First-principles data

Calculations on natrite (disodium carbonate) (-1.5% (001) biaxial strain) with PET-OMAD-S (machine-learned potential) yield a volume per atom of 11 Å³/atom. Experimentally, unstrained Na2CO3 (C2/m) has a volume of 11.39 Å³/atom (110 K, diffraction).

Calculations on trigonal Sn2S2SeTe in #156 (+2% (0001) biaxial strain) with PBE+D3(BJ) yield a lattice parameter a of 3.866 angstrom, a c of 11.92 angstrom, a D_calc of 5.467 g cm⁻³, a mean NN distance of 2.723 angstrom, a distance from sulfur to the closest atom in its first coordination shell of 2.641 angstrom and a longest S bond length in the first coordination shell of 2.651 angstrom.

Calculations on Hg2ZnTe3 in C2 (-2% biaxial strain in the (100) plane) with PET-OMat-S (machine-learned potential) yield a strain energy per atom of 2.219 meV/atom and an average in-plane stress (tensile positive) of -0.571 GPa.

Calculations on SnMoSe4 in P-6m2 (at 6 GPa) with DFT-LDA yield an electronic density of states at the Fermi level N(EF) of 0.339 states/eV per atom.

Calculations on monoclinic PtIrMo4Nb2 in #6 (ε_[010] = -0.8%, uniaxial) with DFT-LDA yield a lattice parameter a of 4.989 angstrom, a b lattice parameter of 4.926 angstrom, a c of 5.001 angstrom, a D_calc of 12.93 g cm⁻³, a mean NN distance of 2.531 angstrom and a distance from platinum to the closest atom in its first coordination shell of 2.745 angstrom.

With DFT (PBE), we obtain for rutile TiO2 in P42/mnm a ΔHf of -3.0 eV atom⁻¹. In the lab, TiO2 (P42/mnm) shows a formation enthalpy of -945 kJ/mol (rutile, 298.15 K).

With r2SCAN meta-GGA, we obtain for Ta3WO8 in P2/m an electronic DOS in a window of about ±0.4 eV centered on the Fermi energy of 0.339 states/eV per atom.

Calculations on tetragonal CrZr2B2 in #127 (spin-polarized, FM) with SCAN yield a total magnetic moment per atom of 0.3 μ_B/atom.

With DFT (PBE), we obtain for monoclinic NbTa5C2N4 in #8 (ε_[001] = +3%, uniaxial) an electronic DOS in a window of about ±0.4 eV centered on the Fermi energy of 0.239 states/eV per atom, a strain energy per atom of 12.59 meV/atom and a uniaxial stress (+ tensile, − compressive) of 11.47 GPa.

With DFT (PBEsol), we obtain for monoclinic TiZrHf2Si4 in #6 (+1.5% (100) biaxial strain) a longest Hf bond length in the first coordination shell of 2.915 angstrom and a strain along the (100) plane normal of -0.786 %.

Calculations on ilmenite-type manganese metatitanate with PBE+U yield a volume per atom of 11 Å³/atom. In experiments on it, the volume is 10.89 Å³/atom (diffraction).

With r2SCAN meta-GGA, we obtain for rhombohedral Mn3NiLi2O8 in #166 (-0.5% (0001) biaxial strain) (remark: not the ground state) a highest spin moment of any atom of 2.565 Bohr magnetons. When LiNi0.5Mn1.5O4 (P4332) is measured, the ordered moment is 2.8 μB (for Mn, at 5 K, by neutron diffraction, on a powder).

Calculations on trigonal Al2InP2As in #156 with DFT (PBEsol) yield a lattice parameter a of 4.003 angstrom, a c of 9.866 angstrom, a D_calc of 3.707 g cm⁻³ and a mean NN distance of 2.429 angstrom.

With DFT (PBEsol), we obtain for La2TiGaO6 in P4/mmm a volume per atom of 12 Å³/atom.

Calculations on Fe8CuNi3 in P-3m1 (at 4 GPa) with SCAN yield a total magnetic moment per atom of 2.0 μ_B/atom.

Calculations on gallium monoarsenide (-1% (001) biaxial strain) with DFT-LDA (remark: without LO-TO splitting) yield a highest Γ-point phonon frequency of 274 cm⁻¹. Experimentally, unstrained GaAs (F-43m) has a highest zone-centre phonon of 268.2 cm⁻¹ (far-infrared ellipsometry).